Simulation summary

Crystal & Symmetry & System & Method & Result & observed \\
\hline
CrCsF$_7$ & No. 146 & - & r2SCAN+rVV10 & volume per atom 14.9 Å^3/atom & - \\
ZrGeAs & P4/nmm & - & r2SCAN & bulk resistivity at room temperature 20.2 μΩ·cm & - \\
lithium molybdate(IV) (Li$_2$MoO$_3$) & No. 12 & - & r2SCAN+U & maximum atomic magnetic moment μ$_{max}$ 1.01 μB; magnetic polarization J 0.00 T; energy of the lowest non-ferromagnetic order relative to the ferromagnetic state -100 meV per magnetic atom & - \\
Ti$_2$B$_2$H & No. 166 & no spin & r2SCAN & density 4.42 g/cc; cohesive energy E$_c$ 5.64 eV atom⁻¹; Fermi-level density of states 0.564 per eV per atom & - \\
lithium trifluoroberyllate (LiBeF$_3$) & No. 148 & - & r2SCAN+rVV10 & lowest optical phonon frequency at Γ 35 cm⁻¹; highest Γ-point phonon frequency including LO–TO splitting 950 cm⁻¹ & - \\
NaLiN$_2$O$_6$ & No. 7 & - & r2SCAN & magnetic moment per atom 0.00 μ_B/atom & - \\
AcSbO & No. 129 & - & r2SCAN+rVV10 & width of the hyperbolic energy window 2.22 eV; chroma C* 18; CIELAB L* 78; a* value 7; CIELAB yellow-blue coordinate b* 16; minimum plasma energy over polarizations 0.69 eV & - \\
β-cesium chloride & - & - & rev-vdW-DF2 & ΔH$_f$ -2.14 eV atom⁻¹ & CsCl (Pm-3m): formation enthalpy -443.1 kJ/mol (298.15 K, evaluated thermochemical data) \\
HfMgH$_4$ & No. 166 & - & PBEsol, from the Fermi surface & mean intraband plasma frequency 4.49 eV & - \\
RuLaSi$_3$ & No. 107 & - & r2SCAN & ΔH$_f$ -0.73 eV atom⁻¹ & - \\
AuMnCsTe$_2$ & No. 67 & - & r2SCAN+rVV10 & DOS effective mass of electrons m$_{de}$ 0.65 mₑ; minimum directional electron effective mass 0.54 mₑ; maximum directional electron effective mass 0.82 mₑ; energy separation to the next conduction band at the CBM 0.19 eV; density of states effective mass of holes m$_{dh}$ 2.17 mₑ; lowest hole effective mass in any crystal direction 0.92 mₑ & - \\
niobium oxide dibromide (NbOBr$_2$) & No. 5 & - & r2SCAN+rVV10 & density 4.89 g/cc; decomposition energy (negative if stable) -40 meV atom⁻¹; cohesive energy E$_c$ 4.92 eV atom⁻¹ & - \\